DFT results

r2SCAN gives Gd3AuN in #221 a compression modulus of 93 GPa.
PBE predicts that Ti5W2Os5Si6 in #1 has an E_f of -0.65 eV per atom.
In experiments on BaPS3 (P21/c), the volume is 25.44 Å³/atom (diffraction). PBE gives BaPS3 in #14 a volume of 27.1 Å^3/atom.
r2SCAN+rVV10 gives Na2ReCl6 in Fm-3m a maximum atomic magnetic moment μ_max of 1.79 μ_B, a μ_0M_s of 0.00 T and a FM stabilisation energy against the most favourable competing order of -26 meV per magnetic atom.
PBE predicts that rhombohedral Cr2Se3 in R-3 has a calculated VBM–CBM gap of 0.00 eV.
G0W0 from r2SCAN gives spinel Y2CdSe4 (gap: G0W0, wavelength: 589, thickness: 500) a calculated target G0W0 bandgap for the scissors-shifted spectrum of 2.02 eV.
r2SCAN+U predicts that Na3Fe2O5 in #2 has an E_f of -1.69 eV per atom.
As measured, Zr3N4 (I-43d) has a volume of 10.94 Å³/atom (diffraction). PBE predicts that cubic zirconium(IV) nitride has a volume of 11.1 Å^3/atom.
r2SCAN+rVV10 gives Sc2CF2 in #166 a calculated VBM–CBM gap of 1.06 eV.
r2SCAN predicts that CaZnN in #129 has a density of 4.23 g/cm3, a cohesion energy of 3.38 eV per atom and a density of states at the Fermi level of 0.42 per eV per atom.
r2SCAN+rVV10 gives TaSeS in R3m an E_f of -1.07 eV per atom.
r2SCAN predicts that PdIn2Te4 in I4/m has a compression modulus of 21 GPa.
r2SCANh gives KNaO in P4/nmm an E_f of -1.24 eV per atom.
HSE06 predicts that Ba2ZnF6 in #139 has a calculated smallest direct gap of 8.16 eV.
PBE, from the elastic constants gives Th3Si5 in P-62m a polycrystalline longitudinal sound velocity of 4.87 km s⁻¹, a transverse elastic wave velocity vt of the polycrystalline material of 2.97 km s⁻¹ and an elastic Debye temperature of 348 K.
r2SCAN+U predicts that Ti4O5 in #87 has a maximum atomic magnetic moment μ_max of 0.88 μ_B, a μ_0M_s of 0.00 T and a FM stabilisation energy against the most favourable competing order of -231 meV per magnetic atom.
r2SCAN gives Sr2ZrGeO6 in #194 a volume of 13.0 Å^3/atom.
r2SCAN gives Lu3Cu3Sb4 in #220 a magnetic moment per atom of 0.00 μB/atom.
r2SCAN+rVV10 gives KSi3AsS5 in #1 a density of 2.62 g/cm3 and a cohesion energy of 4.15 eV per atom.
r2SCAN predicts that Y2Fe3Ir in #166 has a volume of 17.1 Å^3/atom.
r2SCAN predicts that Zr6CoTl2(10-10) in #189 has a WF of 3.96 eV.
PBE predicts that La2CeNiO6 in #123 has a volume of 14.2 Å^3/atom.
r2SCAN gives YCoP in #109 (no spin) a shear modulus of 63 GPa and an E of 164 GPa.
r2SCAN+rVV10 predicts that CsInBr2 in #38 has an E_f of -1.37 eV per atom.